Calculated properties

trigonal Al$_{2}$BP$_{3}$ in P3m1 (under uniaxial strain of +1% in the [0001] direction) was studied in rSCAN, where its mean atomic volume equals 18 Å³/atom.

tetragonal yttrium aluminum nitride (YAl$_{3}$N$_{4}$) in I-42m was studied in optB88-vdW, where its mean atomic volume equals 12 Å³/atom.

tetragonal Hf-Pd-Cu-Ga compound HfPdCuGa$_{2}$ in I-4m2 was studied in PET-OMat-S (machine-learned potential), where its mean atomic volume equals 16 Å³/atom.

Within DFT (LDA), tetragonal silver manganese thallium telluride (AgMn$_{2}$TlTe$_{4}$) in I-42m is found to have a mean atomic volume of 31 Å³/atom.

tetragonal Al$_{2}$BP$_{2}$As in I-4m2 (under uniaxial strain of +2% in the [100] direction) was studied in DFT (r2SCAN), where its mean atomic volume equals 18 Å³/atom.

Within WC, L12-ordered Au$_{3}$Cu (under uniaxial strain of -3% in the [111] direction) is found to have a mean atomic volume of 16 Å³/atom. In the lab, unstrained Au3Cu (Pm-3m) shows a volume of 17.07 Å³/atom (diffraction).

Within vdW-DF-cx+U, trigonal zirconium tungsten oxide (ZrW$_{2}$O$_{8}$) in P-3m1 is found to have a mean atomic volume of 16 Å³/atom. Experiment gives ZrW2O8 (P213) a volume of 17.44 Å³/atom (diffraction).

CoIn2Cu in P4/mmm was studied in optPBE-vdW (remark: not the ground state), where its mean atomic volume equals 17 Å³/atom.

Within hybrid DFT (HSE06), MgCdZn2 in I4/mmm is found to have a mean atomic volume of 18 Å³/atom.

Pd2FeAu in P4/mmm was studied in EAM (force field), where its mean atomic volume equals 15 Å³/atom.

Within hybrid DFT (HSE06), LaRuSn in P4/nmm is found to have a mean atomic volume of 25 Å³/atom.

rhombohedral Co$_{3}$IrSb$_{4}$Te$_{4}$ in R3 was studied in DFT (r2SCAN), where its mean atomic volume equals 21 Å³/atom.

tetragonal barium lanthanum oxide (Ba$_{3}$LaO$_{4}$) in I4/mmm was studied in DFT (r2SCAN), where its mean atomic volume equals 20 Å³/atom.

Within DFT (r2SCAN), cubic Sc-Zn compound ScZn$_{2}$ in Fd-3m is found to have a mean atomic volume of 17 Å³/atom.

Within DFT (PBEsol), orthorhombic Y-In compound YIn in Cmcm is found to have a mean atomic volume of 27 Å³/atom. Experiment gives YIn (Pm-3m) a volume of 27.65 Å³/atom (diffraction).

CaTiPt2Ga in I-4m2 was studied in OFR2, where its mean atomic volume equals 19 Å³/atom.

Within PET-OMat-S (machine-learned potential), Ru2Cu in R32 is found to have a mean atomic volume of 13 Å³/atom.

tetragonal InAl$_{2}$P$_{2}$Bi in I-4m2 was studied in DFT (r2SCAN), where its mean atomic volume equals 26 Å³/atom.

trigonal Mg$_{3}$Cd$_{3}$Se$_{5}$Te in P3m1 (under uniaxial strain of -0.8% in the [0001] direction) was studied in hybrid DFT (HSE06), where its mean atomic volume equals 29 Å³/atom.

B3AlSb3As in Amm2 (at 1.5 GPa) was studied in DFT (LDA), where its mean atomic volume equals 19 Å³/atom.

orthorhombic CuSbS in Pnma was studied in BLYP, where its mean atomic volume equals 25 Å³/atom.

monoclinic Y$_{5}$Ge$_{2}$O$_{12}$ in C2/m was studied in MACE-MPA-0 (machine-learned potential), where its mean atomic volume equals 13 Å³/atom.

rock-salt InAs was studied in HISS, where its mean atomic volume equals 23 Å³/atom. Experiment gives InAs (F-43m) a volume of 27.79 Å³/atom (diffraction).

Within DFT (PBEsol), tetragonal zirconium ruthenium cobalt phosphide (ZrRuCoP$_{2}$) in I-4m2 is found to have a mean atomic volume of 13 Å³/atom.